InPd₆Sb [P4/mmm], neutral Pd-site vacancy (site 2 of 2), 32-atom supercell
functional: r²SCAN
density of states within about 0.4 eV of the Fermi level: 0.403 states/eV per atom

V [Pm-3n]
functional: MEAM (force field)
volume: 13.7 Å³/atom
observed: V (Im-3m): volume = 13.86 Å³/atom (diffraction)

CoMoNb₂ [Fm3̄m], Ti incorporated on the Nb sublattice, 1 of 16 replaced
functional: GGA-PBEsol
substitution energy: -0.59 eV

GaCuCa₄ [I422], neutral Ga-site vacancy, relative to the pure elements, supercell of 24 atoms
functional: HSE
remark: doubtful: it includes the strain energy of another functional's geometry
formation energy: 0.97 eV

Pt₂TiScCa(100) surface [I4̄m2], film 6.6 angstroms in thickness
functional: GGA-PBEsol
work function: 3.68 eV

Bi₄Pt₃Te₂(101̄0) surface [P31m], film 12.2 angstroms in thickness
functional: r²SCAN
work function: 4.72 eV

Ti₃FeMnO₈ [Cm]
functional: r²SCAN
remark: not the ground state
formation energy: -2.82 eV/atom

Li₂BF₅ [I4₁/amd], neutral B-site vacancy, 32-atom supercell
functional: r²SCAN
remark: doubtful: the cell, or its vacuum, may be too small for this result
net spin moment of the cell: 1 μB
largest spin moment on one atom: 0.255 μB

VOBr2 [Immm], sheet, 1 layer
functional: r2SCAN+D3(BJ)
mean distance to the nearest neighbour: 2.168 Å
height between the outermost atoms: 3.559 Å
lattice constant a: 3.585 Å
lattice constant b: 3.637 Å

Pd₈W(100) surface [I4/mmm], film 8.2 angstroms in thickness
functional: r²SCAN
density of states within about 0.2 eV of the Fermi level: 1.041 states/eV per atom

Sr5MgZn2 [Fmmm], neutral Zn-on-Mg antisite, 32-atom cell
functional: r²SCAN
density of states within about 0.4 eV of the Fermi level: 1.065 states/eV per atom

Mn₆Ta₅Hf(010) surface [Cmmm], film 12.9 angstroms in thickness
functional: PBEsol+DMFT
computed band gap: 0.00 eV

Ga₆PAs₅ [C2]
functional: PBE0-1/3
volume: 22.2 Å³/atom

CuPdLu₂ [Pmc2₁]
functional: PET-OMat-S (machine-learned potential)
elastic Debye temperature: 209.3 K

Pd3B [Pnma], Ni substituting for Pd (14-fold site), 1 in 24
functional: r²SCAN
substitution energy: 0.57 eV

Ru₆Ti₅Sb(001) surface [Immm], film 19.6 angstroms in thickness
functional: r²SCAN
density of states within about 0.2 eV of the Fermi level: 0.493 states/eV per atom

MoVS₂TeSe [Pm]
functional: r2SCAN+D3(BJ)
remark: doubtful: it includes the strain energy of another functional's geometry
energy of mixing from VMoS2Te2 and VMoS2Se2 in the R3m structure: -2.810 meV/atom

Ga₃CuPd₄La₂ [P4̄m2]
functional: HISS
density of states within about 0.4 eV of the Fermi level: 0.508 states/eV per atom

Hf₅Si₃ [P6₃/mcm]
functional: HSE12s
density of states within about 0.4 eV of the Fermi level: 0.383 states/eV per atom

SnO₂ [C2/m]
functional: GGA-PBEsol
formation energy: -1.69 eV/atom
observed: SnO2 (P42/mnm): formation enthalpy = -579 kJ/mol, or -2 eV/atom (298 K)

La2MnPt4Si3 [P-4m2], neutral La interstitial, 30-atom cell, from the pure elements
functional: GGA-PBEsol
remark: not the ground state
formation energy: 3.86 eV

Sc2AuGa3 [P3m1], neutral Sc interstitial, 36-atom cell
functional: r2SCAN+SOC
density of states within about 0.4 eV of the Fermi level: 0.364 states/eV per atom

ordered LiSrAs₀.₅P₀.₅ [Pmc2₁]
functional: GGA-PBEsol
bulk modulus: 44 GPa

orthorhombic CuGeO₃ [Pmma]
functional: PBEsol+DMFT
remark: not the ground state
largest lasting moment of a d shell in the paramagnet: 0.889 μB
largest instantaneous moment of a d shell: 0.954 μB